Simulation summary

## ordered Hg0.25Zn0.75S in P3m1
PET-OMat-S+D3(BJ) (machine-learned potential) results
remark: without LO-TO splitting
highest-frequency Γ mode without LO–TO splitting: 345 cm⁻¹

## CaAl2ZrO6 in R32
SevenNet-0+D3(BJ) (machine-learned potential) results
remark: without LO-TO splitting
highest-frequency Γ mode without LO–TO splitting: 795 cm⁻¹

## InGaN2 in P3m1
r2SCAN meta-GGA results
remark: without LO-TO splitting
highest-frequency Γ mode without LO–TO splitting: 661 cm⁻¹

## LaGa6 in Pm-3m
MACE-MPA-0 (machine-learned potential) results
remark: without LO-TO splitting
highest-frequency Γ mode without LO–TO splitting: 374 cm⁻¹

## In2Al2AsSb3 in Pmm2, +0.8% biaxial strain parallel to (100)
PET-OMAD-S (machine-learned potential) results
remark: without LO-TO splitting
highest-frequency Γ mode without LO–TO splitting: 320 cm⁻¹

## Sr2ZrTiO6 in Amm2
MACE-MPA-0 (machine-learned potential) results
remark: without LO-TO splitting
highest-frequency Γ mode without LO–TO splitting: 770 cm⁻¹

## Hg2PBr, sheet
DFT (PBEsol) results
remark: without LO-TO splitting
highest-frequency Γ mode without LO–TO splitting: 290 cm⁻¹

## HfZrSn2O8 in I-4
SevenNet-0 (machine-learned potential) results
remark: without LO-TO splitting
highest-frequency Γ mode without LO–TO splitting: 690 cm⁻¹

## GeCO4 in P2
DFT (PBEsol) results
remark: without LO-TO splitting
highest-frequency Γ mode without LO–TO splitting: 1161 cm⁻¹

## Al2O2Te in I4/mmm
MACE-MPA-0 (machine-learned potential) results
remark: without LO-TO splitting
highest-frequency Γ mode without LO–TO splitting: 613 cm⁻¹

## zinc-blende SiGe in F-43m, -1% uniaxial strain along [111]
DFT-LDA results
remark: without LO-TO splitting
highest-frequency Γ mode without LO–TO splitting: 422 cm⁻¹
observed: Si0.5Ge0.5 (diamond-type random alloy, Fd-3m): highest zone-centre phonon 490 cm⁻¹ (film, 300 K, Raman scattering)

## Se in P3121, +3% biaxial strain in the (0001) plane, other dimensions held
PBEsol+D3(BJ) results
remark: without LO-TO splitting
highest-frequency Γ mode without LO–TO splitting: 200 cm⁻¹
observed: unstrained Se (trigonal, P3121): highest zone-centre phonon 233 cm⁻¹ (vibrational spectroscopy)

## tetragonal LiInO2, ε = +2% along [001], all other strain components zero
DFT (PBEsol) results
remark: without LO-TO splitting
highest-frequency Γ mode without LO–TO splitting: 539 cm⁻¹

## Mg3ZnO4 in Cmmm, -2.4% uniaxial strain along [010]
DFT (PBEsol) results
remark: without LO-TO splitting
highest-frequency Γ mode without LO–TO splitting: 562 cm⁻¹

## MnSe in P63/mmc, uniaxial strain ε = +0.5% along [0001]
DFT (PBEsol) results
remark: without LO-TO splitting
highest-frequency Γ mode without LO–TO splitting: 194 cm⁻¹

## AlInGa4As6 in Cm, +1.2% biaxial strain in the (001) plane
DFT (PBEsol) results
remark: without LO-TO splitting
highest-frequency Γ mode without LO–TO splitting: 343 cm⁻¹